DFT results

- orthorhombic SrCaAuZn (Amm2): r2SCAN length of lattice vector a 4.456 Å, unit cell dimension b 4.392 Å, c-axis lattice parameter 11.48 Å, ρ 5.767 g cm⁻³, ⟨dNN⟩ 2.949 Å, minimum distance between any two atoms 2.669 Å
- cubic Laves phase CeNi2, Gd_Ce, 1-in-8 replacement: PBEsol length of lattice vector a 7.066 Å, mean dopant–neighbour distance over the 16 closest atoms 2.971 Å, ΔV_atom/V_atom 0.173 %
- tetragonal Sr4Nb3O10 (I4/mmm): r2SCAN length of lattice vector a 4.034 Å, c-axis lattice parameter 28.72 Å
- orthorhombic UNi2Al3 (Cmmm), Sc_U, 1-in-6 replacement: PBEsol length of lattice vector a 5.124 Å, unit cell dimension b 8.874 Å, c-axis lattice parameter 3.979 Å, mean dopant–neighbour distance over the 18 closest atoms 3.148 Å, ΔV_atom/V_atom -0.357 %
- tetragonal Rh2Ni2AsP (P4mm), Ir_Rh (next to 1 P), 1-in-8 replacement: r2SCAN length of lattice vector a 3.541 Å, c-axis lattice parameter 5.981 Å, average nearest-neighbor distance at the doped site 2.247 Å, ΔV_atom/V_atom 0.201 %
- monoclinic Hf3Zr2Ti2N7 (C2/m): r2SCAN length of lattice vector a 10.01 Å, unit cell dimension b 4.482 Å, c-axis lattice parameter 7.072 Å, ρ 9.645 g cm⁻³, ⟨dNN⟩ 2.196 Å, β angle of the conventional unit cell 98.19 deg
- tetragonal Ta2Mn (I4/mmm): r2SCAN length of lattice vector a 3.090 Å, c-axis lattice parameter 9.738 Å, ρ 14.89 g cm⁻³, ⟨dNN⟩ 2.654 Å, minimum distance between any two atoms 2.654 Å
- cristobalite-like GeSe2 (I-42d): PBEsol length of lattice vector a 5.791 Å, c-axis lattice parameter 9.603 Å; vs experiment: a = 5.731, c = 9.691 Å (powder X-ray diffraction)
- Fe5Co3 (I4/mmm): r2SCAN length of lattice vector a 4.005 Å, c-axis lattice parameter 11.36 Å, ρ 8.310 g cm⁻³, ⟨dNN⟩ 2.452 Å, minimum distance between any two atoms 2.450 Å
- La2Au3Al4Si2 (Cmmm): r2SCAN length of lattice vector a 4.290 Å, unit cell dimension b 23.96 Å, c-axis lattice parameter 4.340 Å
- cubic Fe11Si5 (Pm-3m), Mo_Fe (next to 3 Fe and 5 Si), 1-in-22 replacement: r2SCAN (remark: doubtful) length of lattice vector a 5.636 Å, mean dopant–neighbour distance over the 8 closest atoms 2.520 Å, ΔV_atom/V_atom 5.477 %
- tetragonal potassium orthovanadate (I-42m): HSE06 length of lattice vector a 5.607 Å, c-axis lattice parameter 10.32 Å, ρ 2.377 g cm⁻³, ⟨dNN⟩ 2.065 Å, minimum distance between any two atoms 1.709 Å; vs experiment: a = 5.93, c = 8.11 Å (diffraction)
- Nb13Rh3 (Amm2), Au substituting for Rh (next to 12 Nb and 2 Rh), 1 in 6: r2SCAN length of lattice vector a 6.570 Å, unit cell dimension b 9.226 Å, c-axis lattice parameter 9.117 Å, mean dopant–neighbour distance over the 14 closest atoms 3.032 Å, ΔV_atom/V_atom 0.626 %
- monoclinic ZrTiSn2S8 (P2/m), Br_S (next to 2 Sn and 1 Ti), 1-in-16 replacement: r²SCAN+D3(BJ) length of lattice vector a 6.371 Å, unit cell dimension b 3.612 Å, c-axis lattice parameter 11.83 Å, mean dopant–neighbour distance over the 3 closest atoms 2.791 Å, ΔV_atom/V_atom 2.245 %
- ZnAl2Se4 (I41/amd), P substituting for Se, 1 in 32: PBEsol length of lattice vector a 7.445 Å, c-axis lattice parameter 10.55 Å, mean dopant–neighbour distance over the 4 closest atoms 2.400 Å, ΔV_atom/V_atom -0.346 %
- beta-WB (Cmcm), Ga substituting for B, 1 in 14: r2SCAN length of lattice vector a 3.194 Å, unit cell dimension b 8.514 Å, c-axis lattice parameter 3.147 Å, mean dopant–neighbour distance over the 2 closest atoms 2.110 Å, ΔV_atom/V_atom 3.434 %